Computed values

Formula, Symmetry, Case, Theory, Formation energy [eV per atom], lab value
alpha-AgVO₃, No. 15, -, r²SCAN+rVV10, -1.86, -
potassium electro-sodalite (K₄Al₃Si₃O₁₂), -, -, r²SCAN, -2.88, -
trigonal Fe₂AgGe, No. 147, -, r²SCAN, 0.01, -
rhombohedral Nb₂FeC, No. 166, -, PBEsol, -0.20, -
GaN, P42/mnm, -, r²SCAN, -0.60, "GaN (P63mc): formation enthalpy = -160 kJ/mol, or -0.81 eV/atom (298 K, thermochemical tables)"
Re2CN3, P21, -, r²SCAN, 0.40, -
tetragonal MgNi₄S₅, No. 139, -, r²SCAN+rVV10, -0.68, -
orthorhombic CrOsO₄, No. 30, -, r²SCAN+U, -1.70, -
Cu2MnWTe5, C2, -, r²SCAN+rVV10, -0.15, -
monoclinic CoSc₂VN₄, No. 14, -, r²SCAN, -1.32, -
triclinic Ba₂SnMo₂N₄, No. 2, -, r²SCAN, -0.66, -
Sr3VSb3, Cmce, -, r²SCAN, -0.95, -
Yb2MoN4, Fddd, -, r²SCAN, -1.09, -
rhombohedral Bi, No. 166, -, r²SCAN+rVV10, 0.02, -
ZrCO4, P-1, -, r²SCAN+rVV10, -2.55, -
monoclinic LaBi₃O₆, No. 8, non-spin-polarized, r²SCAN+rVV10, -1.96, -